crystal, space group, case, theory, remark, result, measured
(110) Ir8V surface, I4/mmm, 11.4 Å slab, r²SCAN+SOC, -, calculated electronic band gap 0.00 eV, -
H2Pb3O3I2, P-1, "neutral point defect V_I (1-fold site), 40-atom cell, chemical potentials of the pure elements", HSE06, doubtful: it includes the strain energy of another functional's geometry, defect formation energy 2.66 eV, -
Ga3Al3PSb5, Pmm2, "neutral Al vacancy (site 3 of 3), 24-atom cell, from the pure elements", HSE06, doubtful: it includes the strain energy of another functional's geometry, defect formation energy 3.15 eV, -
AlCu2IrSc4, R-3m, -, r²SCAN+SOC, -, density of states N(E) averaged over approximately EF ± 0.4 eV 0.563 states/eV per atom, -
MoZrTi2C4, R3m, "neutral point defect V_C (next to 3 Mo and 3 Zr), 32-atom cell, chemical potentials of the pure elements", r2SCAN, -, defect formation energy 0.21 eV, -
(100) Pd2Nb surface, I4/mmm, 8.4 Å slab, r²SCAN+D3(BJ), -, calculated electronic band gap 0.00 eV, -
(100) Pd3Pt2Fe4 surface, C2/m, 16.0 Å slab, HSE12s, doubtful: it includes the strain energy of another functional's geometry, surface energy σ 1.61 J m-2, -
Ti2Ni, I4/mmm, -, r²SCAN+rVV10, -, average volume per atom 14.3 Å³/atom, Ti2Ni (Fd-3m): volume = 15.11 Å³/atom (diffraction)
CrLi2NaO4, I-42m, "neutral point defect V_Cr, 32 atoms/cell", PBEsol+DMFT, -, max. long-lived d moment (PM state) 1.587 μB; max. d-shell μ_inst 2.131 μB, -
(100) AlGa2CuSr surface, I-4m2, 6.3 Å slab, PBEsol, -, surface energy σ 1.07 J m-2, -
Ag5AuY6, P2/m, "point defect Zn_Au, substitution level 1/4", r2SCAN, -, "a-axis length 5.118 angstrom; b-axis length 7.222 angstrom; unit-cell edge length c 8.084 angstrom; doped-site bond distance d_avg, averaged over the 8 nearest neighbours 3.127 angstrom; relative change in mean atomic volume -0.018 %", -
WHf11O3, P1, well-separated dopants, r2SCAN, doubtful: it includes the strain energy of another functional's geometry, pairwise interaction energy ΔE_int (positive = repulsive) -0.016 eV, -
ZnAu2Ni, P4mm, -, r²SCAN+rVV10, -, average volume per atom 14.4 Å³/atom, -
(110) BiAuPd2 surface, Fm-3m, 9.3 Å slab, HISS, -, E_vac − EF 4.75 eV, -
SnVSe4, C2/m, -, r²SCAN+D3(BJ), -, net magnetization 0.18 μ_B/atom, -
AuRhMg2, Fm-3m, "neutral point defect V_Au, 32 atoms/cell", HSE06, -, density of states N(E) averaged over approximately EF ± 0.4 eV 0.308 states/eV per atom, -
MoNbSe4, -, "neutral point defect V_Mo in a sheet, 36 atoms/cell", r²SCAN+D3(BJ)-ATM, -, density of states N(E) averaged over approximately EF ± 0.4 eV 0.495 states/eV per atom, -
Ni3Pd3Fe2, Pmmm, "point defect Zn_Ni (site 2 of 3), substitution level 1/12", r2SCAN, doubtful, total spin moment ms of the cell 38.77 μB, -
TcKRb2O4, I-4, -, PBEsol, doubtful, ε(0) 9.1, -
ordered LuSe0.75S0.25, Pm-3m, "neutral point defect V_Lu (next to 2 S and 4 Se), 32-atom cell, chemical potentials of the pure elements", optB88-vdW, doubtful: it includes the strain energy of another functional's geometry, defect formation energy -0.43 eV, -
VWS2Se2, P1, "point defect As_S (site 4 of 4), substitution level 1/8", r²SCAN+D3(BJ), -, "a-axis length 3.241 angstrom; b-axis length 5.626 angstrom; unit-cell edge length c 12.80 angstrom; doped-site bond distance d_avg, averaged over the 3 nearest neighbours 2.521 angstrom; relative change in mean atomic volume 0.466 %", -
MoTaB, -, "(001) film, ~8 Å thick, indexed on the ordered crystal's axes, outermost Mo replaced by Re", vdW-DF3-opt1, -, density of states N(E) averaged over approximately EF ± 0.2 eV 0.676 states/eV per atom, -
NiPt6Mg5, Immm, -, r2SCAN, -, a-axis length 4.095 angstrom; b-axis length 7.140 angstrom; unit-cell edge length c 12.29 angstrom, -
delafossite CuGaO2, R-3m, "Pd substituting for Cu, 7.69% Pd", HSE06, doubtful, calculated largest spacing between adjacent energy levels near the Fermi level 1.303 eV, "undoped CuGaO2 (R-3m): band gap = 2.55 eV (powder, optical absorption)"
Zn7CaO8, P3m1, -, SOGGA11, -, calculated largest spacing between adjacent energy levels near the Fermi level 1.184 eV; calculated occupied-unoccupied gap 1.184 eV, -
Ag4SnBi, F-43m, "neutral H interstitial, 24-atom cell", r2SCAN, -, largest atomic shift in the host crystal 0.284 angstrom, -
CaPtSi, P21/c, "(010) surface, 11.5 Å film", PET-MAD-S 1.6 (machine-learned potential), -, surface energy σ 1.07 J m-2, -
(010) AgYSi surface, Pnma, 8.3 Å slab, HSE06, -, E_vac − EF 3.74 eV, -
MgSeO4, I-4, -, PBEsol, -, CBM effective mass 0.70 mₑ, -
HfGaCr3Se8, R3m, -, N12-SX, -, calculated largest spacing between adjacent energy levels near the Fermi level 0.515 eV; calculated occupied-unoccupied gap 0.515 eV; largest local spin magnetic moment μ_spin 2.851 μB, -
ordered Sr0.5Ca0.5Ag2Al2, Imma, -, r2SCAN, "doubtful: the k-mesh, or the interpolation on it, may be too coarse", a-axis length 6.229 angstrom; b-axis length 6.240 angstrom; unit-cell edge length c 21.95 angstrom, -
In2La6O, Fm-3m, "neutral point defect La_In, 36 atoms/cell", PBEsol, -, density of states N(E) averaged over approximately EF ± 0.4 eV 1.232 states/eV per atom, -